First-principles data

| Formula | Symmetry | Case | Functional | Remark | Result | measured |
|---|---|---|---|---|---|---|
| MgSc₂Se₄ (magnesium scandium selenide) | I-42m | - | r²SCAN | - | mass density 3.456 g/cm3; nearest-neighbor distance averaged over all atoms 2.573 angstrom; lattice parameter along the a axis 5.907 angstrom; lattice parameter c 11.84 angstrom; average Sc-site bond length (4 nearest neighbors) 2.572 angstrom | - |
| ordered Si₀.₅Sn₀.₅ | R-3m | - | MACE-MPA-0 (machine-learned potential) | - | average volume per atom 27.1 Å^3/atom | - |
| ordered PbZr₀.₅Hf₀.₅O₃ | R3m | - | SevenNet-0 (machine-learned potential) | - | polycrystalline shear modulus in the Voigt-Reuss-Hill approximation 51.17 GPa; Young's modulus (Voigt–Reuss–Hill average) 134.6 GPa; elastic modulus C11 219.2 GPa; elastic modulus C12 93.46 GPa; elastic modulus C13 74.71 GPa; elastic modulus C33 176.0 GPa | - |
| Nb₂CN | Pmmn | - | r2SCAN+SOC | - | calculated bandgap energy 0.00 eV | - |
| Co₂Si (dicobalt silicide) | P-62m | - | GGA-PBEsol | - | average volume per atom 10.9 Å^3/atom | Co2Si (Pnma): volume 10.89 Å³/atom (diffraction) |
| Zr₂ScAg | P4mm | - | LDA | - | ΔHf -0.15 eV atom⁻¹ | - |
| ZnPdSr₂ | R3m | - | GGA-PBEsol | - | bulk resistivity at room temperature 15.1 μΩ·cm | - |
| InAlRaTe₄ | I222 | uniaxial [100] strain of +1.2% | GGA-PBEsol | - | average volume per atom 36.7 Å^3/atom | - |
| Sn₂V₆O | P-3m1 | constrained to the Ti₆Sn₂O lattice | r2SCAN+rVV10 | - | near-Fermi-level density of states (DOS, window half-width ≈ 0.2 eV) 0.745 states/eV per atom | - |
| In2S3 | Fddd | - | HSE | - | calculated lowest direct bandgap 1.956 eV | In2S3 (β, I41/amd): smallest direct gap 2.03 eV (300 K, optical) |
| ordered Ba₀.₅Sr₀.₅Cd₂ZnAg | Amm2 | - | optB86b-vdW | - | calculated bandgap energy 0.00 eV | - |
| HgMgLiAs | F-43m | - | PET-OMat-S (machine-learned potential) | - | bulk modulus B 48 GPa | - |
| CaAl2Te4 | P4/nbm | - | r2SCAN+D4 | - | mean electronic dielectric constant ε∞ 6.960; polarization-averaged long-wavelength refractive index 2.638 | - |
| V2MoRh | Fm-3m | - | vdW-DF2 | - | calculated bandgap energy 0.00 eV | - |
| Ti4InSiN2 | P-6m2 | - | r²SCAN | - | average volume per atom 13.3 Å^3/atom | - |
| Ti2N2S | P-3m1 | - | GGA-PBEsol | - | average volume per atom 11.8 Å^3/atom | - |
| tetragonal zircon BVO | I4₁/amd | +1.6% (001) biaxial strain | r²SCAN | - | lattice parameter along the a axis 7.420 angstrom; lattice parameter c 6.380 angstrom; mass density 6.124 g/cm3; nearest-neighbor distance averaged over all atoms 1.836 angstrom; distance from bismuth to the closest atom in its first coordination shell 2.434 angstrom; longest Bi bond length in the first coordination shell 2.491 angstrom | unstrained BiVO4 (dreyerite, I41/amd): density 6.25 g/cm³ (X-ray); unstrained BiVO4 (dreyerite, zircon type, I41/amd): a = 7.303, c = 6.458 Å |
| CuRhZrSc | F-43m | +1.5% (001) biaxial strain | HSE | - | near-Fermi-level density of states (DOS, window half-width ≈ 0.2 eV) 0.580 states/eV per atom; Fermi velocity averaged over the Fermi surface 4.821 10⁵ m/s; strain energy per atom 4.673 meV atom⁻¹; half-trace of the in-plane stress tensor (compression negative) 2.931 GPa | - |
| SnLaAl | P4/nmm | - | GGA-PBEsol | without LO-TO splitting | highest phonon wavenumber at q = 0 (without LO–TO splitting) 242 cm^-1 | - |
| AlB6N4P3 | R3m | +1.5% biaxial strain in the (0001) plane | GGA-PBEsol | - | average volume per atom 9.2 Å^3/atom | - |
| PbTe₃ | P4/mmm | constrained to the SnTe₃ lattice | HSE | without LO-TO splitting | highest phonon wavenumber at q = 0 (without LO–TO splitting) 141 cm^-1 | - |
| half-Heusler SnIrTa | - | - | GGA-PBEsol | - | average volume per atom 19.5 Å^3/atom | - |
| zinc blende magnesium telluride | - | uniaxial [110] strain of +2.4% | HSE | - | calculated lowest direct bandgap 3.166 eV | unstrained MgTe (zincblende, F-43m): band gap 3.4 eV (direct, low temperature) |
| BCl | P42/nmc | at 0.5 GPa | HSE06+D3 | - | relative change in volume ΔV/V0 -7.565 % | - |
| PtNiTi₂Ge₂ | P-4m2 | - | MS0 | - | enthalpy of mixing ΔH_mix from the F-43m end members TiPtGe and TiNiGe 22.64 meV atom⁻¹ | - |
| Ti₂Ta₂C₃ | R3m | - | HSE | - | average volume per atom 11.8 Å^3/atom | - |
| BiIn₂SbS₄ | P2/m | - | GGA-PBEsol | - | polycrystalline shear modulus in the Voigt-Reuss-Hill approximation 24.57 GPa; Young's modulus (Voigt–Reuss–Hill average) 62.77 GPa; Poisson's ratio (Voigt–Reuss–Hill average) 0.278; longitudinal wave speed cL in a polycrystal 3.674 km/s; shear sound speed (polycrystalline) 2.038 km/s; Debye temperature from elastic wave velocities 233.8 K | - |
| GaPt₂Mg₄Ge | P-6m2 | - | r²SCAN | - | average volume per atom 17.6 Å^3/atom | - |
| Sr2AlNbO6 | Fm-3m | +2% biaxial strain in the (001) plane | GGA-PBEsol | - | lowest optical-branch frequency at the BZ center (negative for an imaginary mode) -48.84 cm^-1 | - |
| ZnAgAu₂ | P4/mmm | - | WC | - | ΔHf -0.16 eV atom⁻¹ | - |
| Sn₂Pb₃SeTe₄ | R-3m | - | HSE | - | calculated lowest direct bandgap 0.674 eV | - |
| LaPtGe3 | I4mm | +3% uniaxial strain along [001], other dimensions held | GGA-PBEsol | without LO-TO splitting | highest phonon wavenumber at q = 0 (without LO–TO splitting) 226 cm^-1 | - |